DFT results

r2SCAN meta-GGA predicts that the (010) surface of ZrMo2B4 (space group Immm) (8.2 Å film) has a density of states within about 0.2 eV of the Fermi energy of 0.436 states/eV per atom.
HSE06 hybrid DFT gives GaRh₅Y₆ (space group Immm, #71) a density of states within about 0.4 eV of the Fermi energy of 0.443 states/eV per atom.
r2SCAN meta-GGA predicts that a neutral Ca-on-Ir antisite defect in Ir₂Nb₂Ca (space group I4/mmm, #139) (25-atom cell) has a mean outward NN displacement Δr around the defect of 0.131 angstrom and a greatest distance moved by any host atom of 0.514 angstrom.
DFT (PBEsol) gives Pt3Ni5 (space group R3m) a length of lattice vector a of 2.639 angstrom and a c of 49.75 angstrom.
HSE06 hybrid DFT gives AlIn₅ (space group Cmmm, #65) (remark: doubtful) a density of states within about 0.4 eV of the Fermi energy of 0.422 states/eV per atom.
r2SCAN meta-GGA gives a neutral vacant Ga site (site 5 of 6) in Ga₆InSb₇ (space group P1, #1) (28-atom cell, from the pure elements) an E_form of 2.47 eV.
HSE06 hybrid DFT gives VScLaAsO₈ (space group I-4m2, #119) a strong-absorption onset (α = 10 μm⁻¹) of 5.367 eV, a reflectivity R(λ = 589 nm) of 10.23 %, an index of refraction at 589 nm of 1.941, an imaginary refractive index (589 nm) of 0.000, an index of refraction at 193 nm of 2.311 and an imaginary refractive index (193 nm) of 0.631.
r2SCAN+rVV10 predicts that a Ga-on-Cu substitution in chalcopyrite CuBSe₂ (1 in 8) has a M_tot per cell of 0.074 μ_B and a largest atomic spin magnetic moment of 0.019 μ_B.
HSE06 hybrid DFT gives AuCu5Zn2 (space group Pbam) a density of states within about 0.4 eV of the Fermi energy of 0.215 states/eV per atom.
DFT (PBEsol) predicts that a neutral vacant N site (site 3 of 3) in PbN₃Cl (space group P2₁/m, #11) (40-atom cell) (remark: doubtful) has a M_tot per cell of 0.333 μ_B and a largest atomic spin magnetic moment of 0.031 μ_B.
r2SCAN meta-GGA predicts that a neutral O interstitial in ZnZr (space group Pm-3m) (32-atom cell, Zr-rich) has an E_form of -3.88 eV.
AM05 gives a neutral H vacancy (site 1 of 4) in Cs2NH5 (space group Cm) (32-atom cell) a M_tot per cell of 1 μ_B and a largest atomic spin magnetic moment of 0.229 μ_B.
DFT (PBEsol) predicts that a N-on-O substitution in OsRuSrO₆ (space group P312, #149) (16.7% N) (remark: doubtful: the moment doesn't fit the electron count, so bands are partly filled on this k-mesh) has a theoretical highest occupied to lowest unoccupied eigenvalue gap of 0.000 eV.
DFT-LDA gives Al₂Ni₃Ru₂Si₃ (space group Amm2, #38) (remark: doubtful: it includes the strain energy of another functional's geometry) a ΔEf of -0.61 eV/atom.
DFT (PBEsol) gives a ReCsF₆(11-20) slab (space group R-3, #148) (8.0 Å film) a largest atomic spin magnetic moment of 1.046 μ_B.
EAM (force field) gives Mo₃Ti₄ (space group C2/m, #12) a V/N of 16.8 Å3/atom.
r2SCAN+D3(BJ) predicts that a SnPd₂Ca(001) slab (space group Pmmn, #59) (10.6 Å film) has a density of states within about 0.2 eV of the Fermi energy of 0.365 states/eV per atom.
HSE06 hybrid DFT gives a neutral vacant Br site (site 2 of 2) in HgCu₂Br₃I (space group Cm, #8) (35-atom cell, from the pure elements) (remark: doubtful: it includes the strain energy of another functional's geometry) an E_form of 2.33 eV.
r2SCAN meta-GGA predicts that a neutral vacant C site (site 1 of 2) in Hf₅C₃Sn₂ (space group P-1, #2) (30-atom cell) has a mean outward NN displacement Δr around the defect of 0.065 angstrom and a greatest distance moved by any host atom of 0.076 angstrom.
DFT-LDA predicts that a ZnHgS₂(010) slab (space group Pmn2₁, #31) (8.0 Å film) has an ionisation energy of 5.99 eV.
HISS predicts that a CuIr₈(100) slab (space group I4/mmm, #139) (8.1 Å film) has a density of states within about 0.2 eV of the Fermi energy of 0.745 states/eV per atom.
In experiments on undoped TiSrO3 (perovskite, I4/mcm), the band gap is 3.26 eV (single crystal, 3 K, optical absorption). r2SCAN meta-GGA predicts that a F-on-O substitution (6-fold site) in tetragonal TiSrO₃ (1 in 24) (remark: doubtful: the moment doesn't fit the electron count, so bands are partly filled on this k-mesh) has a theoretical widest band gap in the vicinity of the Fermi level of 2.384 eV and a theoretical highest occupied to lowest unoccupied eigenvalue gap of 0.000 eV.
DFT (PBEsol) predicts that Mn substituting for Ti (12-fold site) in Ti5Te4 (space group I4/m) (6.67% Mn) has a density of states within about 0.4 eV of the Fermi energy of 0.828 states/eV per atom, a spin polarisation near the Fermi level of 2.96 %, a M_tot per cell of 2.007 μ_B and a largest atomic spin magnetic moment of 2.677 μ_B.
rVV10 predicts that a Np₂Se₅(001) slab (space group P4₂/nmc, #137) (5.2 Å film) has a density of states within about 0.2 eV of the Fermi energy of 0.972 states/eV per atom and a spin polarisation near the Fermi level of 87.54 %.
BEEF-vdW predicts that a NiCo(11-20) slab (space group P-6m2, #187) (6.1 Å film) has a vacuum work function of 4.60 eV.
rev-vdW-DF2 predicts that a Bi₂S₂Se(100) slab (space group Immm, #71) (12.2 Å film) has an EA of 4.06 eV.
MACE-MPA-0 (machine-learned potential) gives a Sc₂MgO(11-20) slab (space group R3m, #160) (4.8 Å film) a γ_surf of 1.12 J/m2.
TPSS predicts that a Br-on-I substitution in TlScCs₂I₆ (space group R-3, #148) (1 in 18) (remark: doubtful: it includes the strain energy of another functional's geometry) has a substitutional energy of -0.58 eV.
r2SCAN meta-GGA gives a neutral vacant Hf site in Zn₂ZrHf (space group P4/mmm, #123) (32-atom cell, from the pure elements) an E_form of 2.21 eV.
r2SCAN meta-GGA gives an InTi₃(100) slab (space group Pmmn, #59) (11.8 Å film) a γ_surf of 1.79 J/m2.
TPSS gives an Ag-on-Ir substitution in A15 IrCr₃ (1 in 8) a density of states within about 0.4 eV of the Fermi energy of 1.351 states/eV per atom.
As measured, CoCa2TeO6 (P21/c) has a = 5.457 Å (295 K, X-ray and neutron powder diffraction, on the paper's own axes). HSE06 hybrid DFT gives double perovskite CoCa₂TeO₆ a length of lattice vector a of 5.448 angstrom, a lattice constant b of 5.606 angstrom and a c of 9.417 angstrom.